| crystal | space group | case | measured | functional | remark | result |
|---|---|---|---|---|---|---|
| Mg2ZnO3 | Ama2 | (010) surface, 7.9 Å film | - | HISS | - | electron affinity 2.6 eV |
| In5N2PAs2(100) slab | Imm2, #44 | 5.9 Å thick layer | - | HSE | - | calculated band-gap energy 1.1 eV |
| Ta2Ru3 | I4/mmm, #139 | neutral Ru-site vacancy (next to 6 Ru and 8 Ta), Ru-rich environment, 25 atoms per supercell | - | PET-MAD-S 1.6 (machine-learned potential) | - | defect formation enthalpy ΔHf 2.3 eV |
| arsenic triselenide (As2Se3) | P-3m1, #164 | 2D sheet, number of layers: 2 | - | MS1 | - | ionisation energy 5.3 eV |
| Ba2LaRuO6 | P-1 | Lu substituting for Ba, 1 in 6 | - | GAM | not the ground state; doubtful: it includes the strain energy of another functional's geometry | energy of substitution -0.1 eV |
| Sr2HgGe | Fm-3m, #225 | neutral Sr-site vacancy, 32-atom supercell, elemental reference states | - | r2SCAN+D3(BJ)-ATM | doubtful | defect formation enthalpy ΔHf 2.3 eV |
| ScCu4Al | F-43m, #216 | Sn on the Al site, substituted fraction x = 1/4 | - | DFT-LDA | - | electronic DOS in a window of about ±0.4 eV centered on the Fermi energy 0.299 states/eV per atom |
| Co5Cu(11-20) slab | P-6m2, #187 | 3.7 Å thick layer | - | r²SCAN | - | average nearest-neighbor distance 2.346 Å; extent of the slab's atomic coordinates along the surface normal 2.416 Å; min. internuclear distance 2.252 Å |
| Mg5Pd | P4/mmm, #123 | - | - | SevenNet-0 (machine-learned potential) | - | E_form -0.2 eV per atom |
| Zr6NbAu | C2/m, #12 | In on the Au site, substituted fraction x = 1/4 | - | PET-MAD-S 1.6 (machine-learned potential) | - | energy of substitution 0.3 eV |
| HfZrH4S4 | C2/m | - | - | RPA@r2SCAN | - | E_form -1.1 eV per atom |
| MoAl5 | P6_322, #182 | Ag on the Mo site, substituted fraction x = 1/6 | - | GGA-PBEsol | - | electronic DOS in a window of about ±0.4 eV centered on the Fermi energy 0.284 states/eV per atom |
| Ni7Si | Fm-3m, #225 | neutral interstitial C atom, supercell of 32 atoms | - | r²SCAN | - | electronic DOS in a window of about ±0.4 eV centered on the Fermi energy 0.905 states/eV per atom; electron spin polarization in an energy window around EF -53.47 %; largest local spin magnetic moment μ_spin 0.846 Bohr magnetons |
| CaPdCuGa2(100) slab | I-4m2, #119 | 8.5 Å thick layer | - | r2SCAN+SOC | doubtful | electronic DOS in a window of about ±0.2 eV centered on the Fermi energy 0.432 states/eV per atom |
| Sc2Pd5Al | Pbam, #55 | Cd on the Pd site (next to 2 Al, 7 Pd and 4 Sc), substituted fraction x = 1/20 | - | r²SCAN | - | electronic DOS in a window of about ±0.4 eV centered on the Fermi energy 0.519 states/eV per atom |
| ε-HFeO2(100) slab | - | 8.3 Å thick layer | HFeO2 (lepidocrocite (γ), Cmcm): mean surface energy = 0.62 J/m² (surface enthalpy, unhydrated surface) | r2SCAN+rVV10 | doubtful: it includes the strain energy of another functional's geometry | specific surface energy 1.3 J/m^2 |
| Ag3SeF2 | Immm | - | - | GGA-PBEsol | without LO-TO splitting | maximum zone-center phonon frequency (no LO-TO splitting) 241 1/cm |
| TaNb7Ru | Imm2, #44 | - | - | GGA-PBEsol | - | electronic DOS in a window of about ±0.4 eV centered on the Fermi energy 0.970 states/eV per atom; mixing energy relative to Ta8Ru and Nb8Ru in the I4/mmm structure 5.496 meV per atom |
| YNb2B6 | P6/mmm | (10-10) surface, 9.4 Å film | - | HSE | - | calculated band-gap energy 0.0 eV |
| ordered Cd0.25Zn0.75Se0.75Te0.25 | R3m, #160 | neutral antisite Zn on the Te sublattice, 32-atom supercell, elemental reference states | - | r²SCAN | - | defect formation enthalpy ΔHf 3.8 eV |
| Ta2AuAl(110) slab | P4mm, #99 | 10.1 Å thick layer | - | EAM (force field) | - | specific surface energy 1.3 J/m^2 |
| TiAuAl | I4mm | - | - | PET-MAD-S 1.6 (machine-learned potential) | - | lowest Γ-point phonon frequency excluding acoustic modes (imaginary reported as negative) 117.6 1/cm |
| Sr2PtI | - | (010) slab, film thickness ~9 Å, plane indexed on the ordered lattice, Br replacing the outermost I atoms | - | GGA-PBEsol | - | average nearest-neighbor distance 2.980 Å; thickness d from the bottommost to the topmost atom 6.772 Å; separation between a replacement atom and the closest atom in the rest of the thin film 3.171 Å |
| KIrS2 | R-3m | - | - | MACE-MPA-0 (machine-learned potential) | - | E_form -0.7 eV per atom |
| wurtzite indium phosphide | P6_3mc, #186 | Ir on the In site, substituted fraction x = 1/18 | InP (P63mc): band gap = 1.42 eV (nanostructure, 300 K, photoluminescence) | revPBE0 | doubtful | calculated largest energy gap near the Fermi level 0.719 eV; calculated electronic gap between occupied and empty levels 0.719 eV; net spin magnetisation per cell 0.000 Bohr magnetons; largest local spin magnetic moment μ_spin 0.009 Bohr magnetons |
| Cs2K2HgSb2 | R-3m | - | - | PET-OMAD-S (machine-learned potential) | - | lowest Γ-point phonon frequency excluding acoustic modes (imaginary reported as negative) -32.61 1/cm |
| TiNbWAl9 | Cm, #8 | Hf on the Nb site, substituted fraction x = 1/5 | - | r²SCAN | - | energy of substitution 0.3 eV |
| TaPtZn2(110) slab | P4mm, #99 | 6.0 Å thick layer | - | HSE | - | calculated band-gap energy 0.0 eV |
| ScNb2O6 | P21/c | (010) surface, 7.1 Å film | - | SevenNet-l3i5 (machine-learned potential) | - | specific surface energy 0.8 J/m^2 |
| Sr2Cu4GeP3 | P-4m2, #115 | As on the P site (4-fold site), substituted fraction x = 1/12 | - | HSE | - | energy of substitution -0.2 eV |
| Ga5Al2As2Sb5 | P1, #1 | neutral Al-site vacancy (next to 4 Sb), 28-atom supercell, elemental reference states | - | vdW-DF-C09 | doubtful: it includes the strain energy of another functional's geometry | defect formation enthalpy ΔHf 1.7 eV |
| InGa2P2Sb | Imm2 | (010) surface, 4.1 Å film | - | optB88-vdW | - | electron affinity 3.9 eV |